First-principles data

formula & space group & case & method & remark & result & lab value \\
\hline
hexagonal strontium platinum silicide SrPt3Si2 & P6/mmm & on the lattice of SrPt3Ga2 & DFT (r2SCAN) & without LO-TO splitting & maximum zone-center phonon frequency (no LO-TO splitting) 289 cm^-1 & - \\
rock-salt SnTe & Fm-3m & -1% biaxial strain in the (111) plane & N12 & - & calculated band gap Eg 0.00 eV & unstrained SnTe (rock salt, Fm-3m): band gap = 0.18 eV \\
monoclinic ordered Sn0.25Ge0.75S2 & C2 & - & DFT-PBEsol & - & electron band mass 0.41 mₑ & - \\
tetragonal LuAsTe & P4/nmm & - & DFT-PBEsol & without LO-TO splitting & maximum zone-center phonon frequency (no LO-TO splitting) 168 cm^-1 & - \\
orthorhombic TaZr2 intermetallic & Cmmm & - & HISS+SOC & - & calculated band gap Eg 0.00 eV & - \\
orthorhombic RbCN & Pmmn & - & revPBE0 & - & calculated band gap Eg 7.87 eV & - \\
cubic lithium titanium rhodium silicide LiTiRhSi & F-43m & - & LDA (VWN) & doubtful & directional harmonic mean hole mass ⟨1/mh*⟩⁻¹ 1.117 mₑ & - \\
trigonal calcium lanthanum platinum arsenide CaLaPt2As2 & P-3m1 & - & optB88-vdW & without LO-TO splitting & maximum zone-center phonon frequency (no LO-TO splitting) 210 cm^-1 & - \\
Be6S5O & P31m & +0.8% biaxial strain in the (0001) plane & PBEsol+D3(BJ) & - & calculated minimum direct energy gap 3.548 eV & - \\
tetragonal AgRuAu2 intermetallic & I-4m2 & - & HSE12s & doubtful: the run may have ended in a false, metastable or unconverged electronic or spin state; without LO-TO splitting & maximum zone-center phonon frequency (no LO-TO splitting) 186 cm^-1 & - \\
cubic ZnPd2In intermetallic & Fm-3m & - & DFT-PBEsol & - & softest optical mode frequency at q = 0 (negative if unstable) 116.6 cm^-1 & - \\
rhombohedral SnGe4Se4Te & R3m & +0.75% biaxial strain in the (0001) plane & DFT-PBEsol & - & energy relative to the unstrained structure 0.796 meV per atom; mean in-plane stress σ∥ (positive = tensile) 0.719 GPa & - \\
orthorhombic MgNi5 intermetallic & Cmmm & - & hybrid DFT (HSE06) & doubtful & formation energy from the elements -0.10 eV atom⁻¹ & - \\
monoclinic Cs2LiAgThO4 & Cm & - & DFT-PBEsol & - & calculated minimum direct energy gap 2.925 eV & - \\
tetragonal barium zinc silver silicide BaZn2AgSi & I4mm & - & DFT (r2SCAN) & - & intrinsic resistivity at 300 K 34.3 μΩ-cm & - \\
tetragonal SrMg2PtCd intermetallic & I4mm & - & PET-OMat-S (machine-learned potential) & - & single-crystal elastic constant C44 21.78 GPa; Poisson's ratio (Hill) 0.324; polycrystalline longitudinal sound velocity 3.277 km/s; polycrystalline shear wave velocity 1.672 km/s; Debye temperature from elastic constants 190.7 K & - \\
tetragonal Rb2ZrClBr5 & I4mm & - & B3PW91 & - & volume per atom 36.7 A^3/atom & - \\
tetragonal Mg3BN3 & P4/mmm & at 16 GPa & MS-PBEl & - & volume per atom 9.8 A^3/atom & Mg3BN3 (P63/mmc) at ambient pressure: volume = 12.46 Å³/atom (diffraction) \\
trigonal sodium lithium beryllium antimonide NaLiBe2Sb2 & P-3m1 & - & PET-OMAD-S (machine-learned potential) & - & single-crystal elastic constant C44 9.06 GPa; Poisson's ratio (Hill) 0.272; polycrystalline longitudinal sound velocity 3.894 km/s; polycrystalline shear wave velocity 2.179 km/s; Debye temperature from elastic constants 268.8 K & - \\
trigonal ordered In0.5Al0.5N & P3m1 & +1% biaxial strain in the (11-20) plane, other dimensions held & DFT-PBEsol & - & calculated minimum direct energy gap 0.836 eV & In0.5Al0.5N (alloy, wurtzite, P63mc): optical gap = 2.56 eV (film, sputtered on sapphire, degenerate n-type 10^20-10^21 cm-3, Burstein-Moss shifted) \\
tetragonal Li2BeSiTe4 & I-4 & - & PET-OMat-S (machine-learned potential) & - & softest optical mode frequency at q = 0 (negative if unstable) 51.03 cm^-1 & - \\
monoclinic Hf2TiSSe5 & Cm & at 1.5 GPa & HSE06+D3(BJ) & - & calculated minimum direct energy gap 0.427 eV & - \\
monoclinic potassium gold oxide KAuO2 & C2/m & - & SevenNet-0+D3(BJ) (machine-learned potential) & without LO-TO splitting & maximum zone-center phonon frequency (no LO-TO splitting) 543 cm^-1 & - \\
rhombohedral SrCO3 & R3m & - & hybrid DFT (HSE06) & - & calculated band gap Eg 6.27 eV & - \\